{"compound": "cubic Sr2GaNbO6", "space_group": "Fm-3m", "method": "PBE0", "computed least direct gap [eV]": 5.72, "computed band gap with spin-orbit coupling [eV]": 5.68, "density [g/cm³]": 5.89, "energy above competing phases [meV/atom]": -7, "experiment": "Sr2GaNbO6 (I4/m): band gap = 3.8 eV (powder, diffuse reflectance)"}
{"compound": "BaPt2S3", "space_group": "P41212", "system": "temperature: 300", "method": "DFT-HSE06", "lattice thermal conductivity along c at 300 K by the Boltzmann equation in HSE06 [W/(m K)]": 0.98}
{"compound": "orthorhombic In3Ir5S12", "space_group": "Imma", "method": "DFT-HSE06", "computed least direct gap [eV]": 1.51}
{"compound": "tetragonal GaSnSbO6", "space_group": "P42nm", "method": "DFT-r2SCAN", "density [g/cm³]": 6.70, "energy above competing phases [meV/atom]": -6, "cohesive energy [eV/atom]": 4.68}